DFT results

Cr2 Ga1 in I4/mmm; PBEsol+DMFT; calculated bandgap energy 0.0 eV
Cu7 Ga1 in Fm$\bar{3}$m, constrained to the Cu$_{7}$Si lattice; r2SCAN; average nearest-neighbor distance 2.534 Å; mean distance between the gallium site and the 12 closest atoms 2.534 Å
barium metaniobate in C2/m, -1.6% strain applied along the [001] axis; HISS+SOC; mean atomic volume 15 A^3/atom; vs measured: unstrained BaNb2O6 (P21/c): volume 13.86 Å³/atom (diffraction)
Au1 O6 Sc3 in P$\bar{1}$; HSE06; calculated bandgap energy 3.5 eV
RbHO in Cmc21; LDA; mean atomic volume 14 A^3/atom
ZnYPd2 in P4/mmm; HSE06; calculated bandgap energy 0.0 eV
Al4 Ru1 Ti1 in Cmmm; SevenNet-l3i5 (machine-learned potential); mean atomic volume 18 A^3/atom
YTiB4 in Immm; PBEsol; mean density of states in a window of roughly ±0.2 eV centred on E$_{F}$ 0.248 states/eV per atom; VRH shear modulus G 202.5 GPa; Young's modulus E in the Hill approximation 458.6 GPa; isotropically averaged Drude plasma energy 4.840 eV; orientationally averaged ρλ figure of merit 12.73 10⁻¹⁶ Ω m²; Poisson's ratio (Hill) 0.132
Al1 As1 In3 P3 in Pmm2; vdW-DF3-opt1; calculated bandgap energy 0.6 eV
Al2 Hf2 Ni3 Zn1 in P$\bar{4}$m2; r2SCAN+rVV10; mean atomic volume 14 A^3/atom
Pt2Au in I4/mmm; PET-OMat-S (machine-learned potential); softest optical mode frequency at q = 0 (negative if unstable) 74.59 cm^-1
lithium indium telluride in P$\bar{3}$m1, -0.75% strain applied along the [11$\bar{2}$0] axis; GW (G0W0@HSE06); calculated bandgap energy 0.9 eV; vs measured: unstrained LiInTe2 (chalcopyrite, I-42d): band gap 1.46 eV
AgCd2InS4 in I-42m, -1.5% biaxial strain in the (001) plane; HLE16; ⟨ε$_{∞}$⟩ 4.543; n$_{avg}$ (long-wavelength limit, mean over directions) 2.131
Au5 Cu1 in P$\bar{6}$2m; r2SCAN+SOC; E$_{form}$ 0.0 eV/atom
Ag1 S2 Se1 Sr1 Y1 in Cmcm; PBEsol (remark: without LO-TO splitting); highest optical phonon frequency at Γ 276 cm^-1
Sn1 Te4 Zn3 in P$\bar{4}$3m; mBEEF; E$_{form}$ -0.3 eV/atom
Ac4N2O3 in C2/m; PBEsol; O–neighbour distance averaged over the 5 closest atoms 2.705 Å
O4 Sb1 Sc1 in Cmmm, -3% (010) biaxial strain; PBEsol; mean atomic volume 11 A^3/atom
PbSnSe2 in P4/mmm, -0.8% biaxial strain in the (001) plane; LDA; ΔE vs. the undeformed cell 1.925 meV/atom; avg. in-plane stress (+ = tension) -1.358 GPa
lithium hexafluorotantalate in C2/m; PBEsol (remark: without LO-TO splitting); highest optical phonon frequency at Γ 697 cm^-1
Au1 In1 O2 in R$\bar{3}$m; HSE06; K$_{0}$ 140 GPa
cubic sodium antimonide, [001] axis strained by +1%, remaining dimensions unchanged; MACE-MPA-0 (machine-learned potential); ΔE vs. the undeformed cell 0.199 meV/atom; uniaxial stress σ (positive in tension) 0.240 GPa
Cu1 Pt1 Ti4 in P4/mmm, constrained to the Ti$_{4}$PtAg lattice; HSE06 (remark: without LO-TO splitting); highest optical phonon frequency at Γ 302 cm^-1
Co1 Ir3 Sc6 Sn2 in I4mm; SevenNet-0 (machine-learned potential); E$_{form}$ -0.8 eV/atom
Ti1 W3 in Immm; rev-vdW-DF2; mean atomic volume 16 A^3/atom
Bi1 I2 Sb1 Te2 in Pm; rVV10; Γ-point frequency of the computational cell's topmost phonon branch 157.3 cm^-1; E$_{mix}$ (ref. BiTeI and SbTeI, both P3m1) -0.476 meV/atom
Al3 Co2 Ni1 in C2/m; RPA@r2SCAN (remark: doubtful: it includes the strain energy of another functional's geometry); E$_{form}$ -0.4 eV/atom
AuCuBr6 in R-3; PET-MAD-S 1.6 (machine-learned potential); mean atomic volume 27 A^3/atom
silver aluminium selenide in P$\bar{4}$m2, +1.5% (001) biaxial strain; WC; calculated bandgap energy 0.6 eV; vs measured: unstrained AgAlSe2 (I-42d): band gap 2.55 eV
NiAs-type SnCu in P63/mmc, +2.4% biaxial strain in the (10-10) plane, other dimensions held; PET-OMAD-S (machine-learned potential); softest optical mode frequency at q = 0 (negative if unstable) 103.1 cm^-1
Mg2Sc6FeCo3 in I4mm; PBEsol+SOC; calculated bandgap energy 0.0 eV
As2 B4 In1 P3 in I$\bar{4}$m2; PBEsol; calculated bandgap energy 0.0 eV